{"compound": "rhombohedral perovskite praseodymium orthoaluminate", "method": "MS2", "volume [Å³/atom]": 10.6, "observed": "volume 10.78 Å³/atom (diffraction)"}
{"compound": "cubanite (CuFe2S3)", "space_group": "Pnma", "method": "HSEsol", "spin moment of Fe [μB]": 3.50, "observed": "ordered moment 3.2 μB (orthorhombic cubanite, single crystal, for Fe, neutron diffraction)"}
{"compound": "inyoite (CaB3O3(OH)5·4H2O)", "method": "PBE+D3", "formation energy [eV/atom]": -1.60}
{"compound": "orthorhombic heptachromium tricarbide", "method": "DFT-r2SCAN", "remark": "in its own antiferromagnetic order", "magnetic moment [μB/atom]": 0.00}
{"compound": "La3CuGeSe7", "space_group": "P63", "method": "PBE+D3", "lattice constant a [Å]": 10.643, "lattice constant c [Å]": 6.110, "observed": "a = 10.62 Å (hexagonal)"}
{"compound": "EuCd2P2", "space_group": "P-3m1", "method": "DFT-HSE06", "magnetic moment [μB/atom]": 1.40, "observed": "saturation moment per atom 1.38 μB (trigonal CaAl2Si2-type, 1.8 K, magnetometry)"}
{"compound": "yttrium gallium garnet (YGG)", "method": "LAK", "elastic constant C33 [GPa]": 284, "elastic constant C44 [GPa]": 97.4, "elastic constant C66 [GPa]": 97.4, "observed": "C44 95.5 GPa (garnet, single crystal, 300 K)"}
{"compound": "BaGa4Se7 (BGSe)", "space_group": "Pc", "method": "B3LYP", "theoretical band gap [eV]": 2.58, "observed": "band gap 2.64 eV"}
{"compound": "Nb2AlC MAX phase", "space_group": "P63/mmc", "method": "optB88-vdW", "volume [Å³/atom]": 14.7}
{"compound": "thortveitite-type manganous pyrophosphate", "method": "DFT-PBEsol", "lattice constant a [Å]": 6.617, "lattice constant b [Å]": 8.514, "lattice constant c [Å]": 4.549, "cell angle β [degrees]": 102.87, "observed": "a = 6.62, b = 8.578, c = 4.538 Å (powder, 296 K, X-ray diffraction, on the paper's own axes)"}
{"compound": "V2AlC MAX phase", "space_group": "P63/mmc", "method": "vdW-DF2", "isotropic shear modulus [GPa]": 115, "isotropic Young's modulus [GPa]": 276, "isotropic Poisson's ratio": 0.201, "elastic constant C11 [GPa]": 289, "elastic constant C12 [GPa]": 64.0, "elastic constant C13 [GPa]": 97.4, "observed": "shear modulus 116 GPa (polycrystal, ultrasonic speeds of sound), Young's modulus 283 GPa (211 MAX phase), Poisson's ratio 0.2 (211 MAX phase)"}
{"compound": "wurtzite ZnO", "space_group": "P63mc", "method": "PBE0", "remark": "the highest of several in any direction", "LO phonon at Γ [cm⁻¹]": 588, "observed": "zone-centre LO phonon 17.4 THz"}
{"compound": "spinel Mn ferrite", "space_group": "Fd-3m", "system": "structure optimized with r2SCAN+U", "method": "r2SCAN0", "theoretical least direct gap [eV]": 2.94}
{"compound": "jalpaite (Ag3CuS2)", "system": "at the r2SCAN geometry", "method": "HSE06 with spin-orbit coupling", "theoretical least direct gap [eV]": 0.95, "observed": "band gap 1.05 eV (jalpaite, 298 K, direct)"}
{"compound": "LaCoGe3", "space_group": "I4mm", "method": "B3LYP", "spin moment of Co [μB]": 0.00}
{"compound": "SrCu2O2", "space_group": "I41/amd", "method": "DFT-PBEsol", "volume [Å³/atom]": 14.3}
{"compound": "NaClO3 (sodium chlorate)", "space_group": "P213", "method": "DFT-PBEsol", "formation energy [eV/atom]": -0.76, "observed": "formation enthalpy -0.7583 eV/atom (298 K)"}
{"compound": "KBO2", "space_group": "R-3c", "method": "B3LYP", "theoretical least direct gap [eV]": 6.01}
{"compound": "MgCr2O4 (magnesium chromite)", "space_group": "Fd-3m", "method": "revPBE", "lattice constant a [Å]": 8.449, "observed": "a = 8.31 Å (spinel structure)"}
{"compound": "Cs2CdSn3Se8", "space_group": "P212121", "method": "optB86b-vdW", "lattice constant a [Å]": 7.963, "lattice constant b [Å]": 12.610, "lattice constant c [Å]": 18.549, "observed": "a = 7.934, b = 12.734, c = 18.539 Å (293 K, diffraction, on the paper's own axes)"}
{"compound": "rock-salt calcia", "method": "DFT-HSE06", "highest phonon at Γ with LO-TO splitting [cm⁻¹]": 569, "LO phonon at Γ [cm⁻¹]": 569, "observed": "zone-centre LO phonon 557 cm⁻¹ (NaCl type)"}
{"compound": "KGaSnSe4", "space_group": "I222", "system": "geometry: r2SCAN-rVV10", "method": "HLE17", "theoretical band gap [eV]": 1.94, "observed": "KGaSnSe4 (β, monoclinic): band gap 1.73 eV (composition K0.996Ga1.038Sn0.963Se4)"}
{"compound": "magnetite (ferrosoferric oxide)", "method": "PBE+U", "remark": "the highest polar mode's", "TO phonon at Γ [cm⁻¹]": 622}
{"compound": "LaPt", "space_group": "Cmcm", "method": "rev-vdW-DF2", "formation energy [eV/atom]": -1.20, "observed": "formation enthalpy -199 kJ/mol (298 K, high temperature calorimetry)"}
{"compound": "Zr2Ga", "space_group": "I4/mcm", "method": "HSEsol", "magnetic moment [μB/atom]": 0.00}
{"compound": "L12 Zr3Al", "method": "BLYP", "elastic constant C33 [GPa]": 136, "elastic constant C44 [GPa]": 61.7, "elastic constant C66 [GPa]": 61.7}
{"compound": "mullite-type BiMn2O5", "method": "DFT-HSE06", "bulk modulus [GPa]": 140, "observed": "bulk modulus 138 GPa (synchrotron powder XRD in diamond anvil cell)"}
{"compound": "MnAl2O4 spinel", "space_group": "Fd-3m", "method": "PBE+D3", "remark": "D3 may have made this false", "lattice constant a [Å]": 8.212, "observed": "a = 8.28 Å (spinel)"}
{"compound": "TlCl", "space_group": "Pm-3m", "method": "B3LYP", "bulk modulus [GPa]": 20, "observed": "bulk modulus 23.63 GPa (CsCl type, single crystal, 298 K, adiabatic, ultrasonic pulse)"}
{"compound": "spinel cadmium dichromium tetraoxide", "space_group": "Fd-3m", "method": "DFT-HSE06", "remark": "in its own antiferromagnetic order", "magnetic moment [μB/atom]": 0.00}
{"compound": "geikielite (magnesium metatitanate)", "method": "RPBE", "remark": "the highest of several in any direction", "LO phonon at Γ [cm⁻¹]": 765}
{"compound": "EuSe2 (europium diselenide)", "space_group": "I4/mcm", "method": "DFT (LDA)", "theoretical band gap [eV]": 0.00}